Computed values

compound  symmetry  case  theory  result  experiment
LiZrPtIn  F4̄3m  -1% biaxial strain parallel to (001)  HSE06 hybrid DFT  calculated smallest direct gap 2.063 eV  -
Zn₂Pb₂SeS₃  Pm  -  DFT (PBEsol)  calculated smallest direct gap 1.784 eV  -
MgZnO₂  P4/mmm  -  GLLB-SC  calculated smallest direct gap 4.433 eV  MgZnO2 (alloy, P63mc): band gap = 4.5 eV (film)
SrAg2GeS4  I222  on the lattice of BaAg2GeS4  DFT (PBEsol)  calculated smallest direct gap 0.505 eV  -
Na2AsPS4  P1  +1% uniaxial strain along [001]  HSE06 hybrid DFT  calculated smallest direct gap 2.400 eV  -
Ga₅AlP₂As₄  R3  under uniaxial strain of +2.4% in the [11̄00] direction  DD-r²SCANH  calculated smallest direct gap 1.538 eV  -
Li₂AgAsS₄  I4̄2m  -  DD-RSH-CAM  calculated smallest direct gap 3.593 eV  -
Al₂BiSbO₈  Cmmm  -  HSE06 hybrid DFT  calculated smallest direct gap 2.408 eV  -
BeZnSe₂  P4̄m2  uniaxially strained by +2% along [001], zero transverse strain  DFT (PBEsol)  calculated smallest direct gap 2.233 eV  -
GeCl₃  R3̄  -  HSE06+D3  calculated smallest direct gap 4.892 eV  -
SiGe₃O₈  P4̄  -  HSE06 hybrid DFT  calculated smallest direct gap 6.199 eV  -
monoclinic Ga₂O₃  -  -  RS-DDH  calculated smallest direct gap 4.785 eV  smallest direct gap = 4.9 eV (β, ARPES)
Ga₂Te₅  I4/m  uniaxially strained by +2.4% along [001], zero transverse strain  DD-r²SCANH+SOC  calculated smallest direct gap 1.645 eV  Ga2Te5 (I4/m): smallest direct gap = 1.36 eV (film, optical absorption corrected for scattering)
AlB2N3  I-4m2  -0.5% biaxial strain in the (001) plane  HSE06 hybrid DFT  calculated smallest direct gap 5.050 eV  -
Al₅BN₆  P31m  uniaxially strained by +3% along [0001], zero transverse strain  DD-RSH-CAM  calculated smallest direct gap 6.484 eV  -
ilmenite-type ZnSiO3  R-3  at 2.5 GPa  HSE06 hybrid DFT  calculated smallest direct gap 6.342 eV  -
rock-salt ZnO  Fm3̄m  under uniaxial strain of +1% in the [001] direction  TASK  calculated smallest direct gap 3.821 eV  unstrained ZnO (wurtzite, P63mc): band gap = 3.2 eV
Y₆MoO₁₂  R3̄  uniaxially strained by +3% along [112̄0], zero transverse strain  HSE06 hybrid DFT  calculated smallest direct gap 3.744 eV  -
Ag₂AlAsS₄  P1  +2.4% biaxial strain parallel to (001), zero out-of-plane strain  DFT-LDA  calculated smallest direct gap 1.380 eV  -
Ba₂SbNbO₆  C2/m  -  HSE06 hybrid DFT  calculated smallest direct gap 2.244 eV  -
Sc₃InAl₂N₆  P3̄m1  -  r2SCAN meta-GGA  calculated smallest direct gap 2.456 eV  -
FrAg₄Br₅  Immm  -  HSE06 hybrid DFT  calculated smallest direct gap 2.028 eV; hole mass (harmonic mean over directions) 0.647 m_e  -
BSF  R3m  keeping the BSeF lattice  ωB97X  calculated smallest direct gap 10.45 eV  -
K₅ClI₄  Immm  -  r2SCAN meta-GGA  calculated smallest direct gap 4.511 eV  -
BaAl2O4  P6322  -  r²SCANh+SOC  calculated smallest direct gap 5.499 eV  BaAl2O4 (P63): band gap = 5.8 eV (approximate)
SbGaSSe₂  R3m  -  HSE06+D3  calculated smallest direct gap 1.400 eV  -
wurtzite GaSb  -  -  r2SCAN meta-GGA  calculated smallest direct gap 0.407 eV  GaSb (P63mc): band gap = 0.84 eV (nanostructure, monochromated valence EELS onset)
Ti₂Si₃C₅  P3m1  -  r2SCAN meta-GGA  calculated smallest direct gap 0.970 eV  -
Au₃NbSeTe₃  R3m  -  r²SCAN0  calculated smallest direct gap 2.748 eV  -
NaLuS₂  R3̄m  -3% biaxial strain parallel to (0001)  HSE06 hybrid DFT  calculated smallest direct gap 4.006 eV  -
ZrRuTe  F4̄3m  -  evGW0@r²SCAN  calculated smallest direct gap 1.534 eV  -
ZrOSe  P4/nmm  keeping the ZrOS lattice  GLLB-SC  calculated smallest direct gap 0.913 eV  -